DFT results

When ordered Sn0.5Si0.5O2 (Cmmm, no. 65) (biaxially strained by +0.5% in the (010) plane) is calculated with rigid-ion Morse (force field), the volume is 10.2 Å³/atom.
We ran PBEsol on Ge3Si8C (Cm, no. 8) and found that its theoretical band gap Eg is 0.00 eV.
We ran r²SCAN on ZrSi3O8 (P3m1, no. 156) and found that its volume is 19.8 Å³/atom.
We ran PET-OMAD-S+D3(BJ) (machine-learned potential) on InAlPAs (R3m, no. 160) (biaxially strained by -2% in the (0001) plane) and found that its lowest optical phonon frequency at Γ (imaginary shown as negative) is 55.00 cm-1.
When AlGa3O6 (R3) (+2% biaxial strain in the (0001) plane) is calculated with PET-OMAD-S (machine-learned potential), the strain-induced change in total energy is 10.52 meV per atom and the average in-plane stress (tensile positive) is 8.748 GPa.
When HfTi2VO8 (Pm, no. 6) (uniaxial strain ε = +2.4% along [100]) is calculated with BLYP, the net spin moment is 0.08 μB/atom.
When InGa4P2Sb3 (R3m, no. 160) is calculated with PBE+D3(BJ) (remark: doubtful: it includes the strain energy of another functional's geometry), the ΔEf is -0.14 eV per atom.
We ran MACE-MPA-0 (machine-learned potential) on SnCSiO6 (P2, no. 3) and found that its volume is 13.5 Å³/atom.
We ran PW91 on Sc2GaAlO6 (P-6m2) (-3.6% biaxial strain in the (0001) plane) and found that its volume is 10.5 Å³/atom.
We ran MACE-MPA-0 (machine-learned potential) on ZnFe2Se4 (Fd-3m, no. 227) and found that its ΔEf is -0.34 eV per atom.
In experiments on Sb2Te3 (R-3m) at ambient pressure, the volume is 31.24 Å³/atom (diffraction). When Sb2Te3 (R-3m, no. 166) (at 3 GPa) is calculated with CHGNet 0.3.0+D3(BJ) (machine-learned potential), the volume is 29.6 Å³/atom.
When ordered Sn0.25Si0.25Ge0.5 (R3m, no. 160) (uniaxial strain ε = -2.4% along [0001]) is calculated with PBEsol, the volume is 24.4 Å³/atom.
We ran Stillinger-Weber (force field) on HgZnSeTe (R3m, no. 160) (remark: without LO-TO splitting) and found that its maximum zone-center phonon frequency (no LO-TO splitting) is 306 cm-1.
When Sn3Si7 (R3m) (+1.5% biaxial strain in the (0001) plane, other dimensions held) is calculated with MACE-MPA-0 (machine-learned potential), the strain-induced change in total energy is 5.792 meV per atom and the average in-plane stress (tensile positive) is 2.429 GPa.
When Ga4N3As (P3m1, no. 156) is calculated with SCAN, the volume is 14.0 Å³/atom.
We ran TPSS on ilmenite-type MgSnO3 (R-3) (remark: doubtful: it includes the strain energy of another functional's geometry) and found that its ΔEf is -2.23 eV per atom.
When SbOF (Pna21, no. 33) is calculated with PBE+D3(BJ) (remark: doubtful), the unit-cell parameter a is 6.011 Å and the lattice constant c is 4.442 Å.
We ran PBEsol on ordered LiCl0.75Br0.25 (C2/m, no. 12) (biaxially strained by -1.2% in the (010) plane) and found that its theoretical band gap Eg is 5.61 eV.
We ran PBE0 on β-Ge3N4 (P63/m) and found that its theoretical band gap Eg is 4.43 eV.
We ran LDA (VWN) on A15 V3Pb (Pm-3n) (-1.6% uniaxial strain along [111]) and found that its near-Fermi-level density of states (DOS, window half-width ≈ 0.2 eV) is 1.391 states/eV per atom.
Experiment gives Mo3Ge (Pm-3n) a Debye temperature of 510 K (polycrystal, calorimetric, low-temperature specific heat). We ran PBE on A15 Mo3Ge and found that its Poisson's ratio (Voigt–Reuss–Hill average) is 0.285, its aggregate compressional wave velocity VP is 6.338 km s⁻¹, its polycrystalline shear wave velocity is 3.474 km s⁻¹ and its θD from the mean sound velocity is 465.2 K.
We ran r2SCAN+rVV10 on HfMoS4 (P-6m2, no. 187) (remark: doubtful) and found that its near-Fermi-level density of states (DOS, window half-width ≈ 0.2 eV) is 0.124 states/eV per atom.
When Ta2MoIn (Fm-3m) is calculated with PET-OMat-S (machine-learned potential), the volume is 18.2 Å³/atom.
Experiment gives unstrained Na3CuO3 (Cmce) a volume of 12.85 Å³/atom (diffraction). We ran SevenNet-0 (machine-learned potential) on Na3CuO3 (P42/mnm, no. 136) (biaxially strained by +1.5% in the (110) plane) and found that its volume is 14.0 Å³/atom.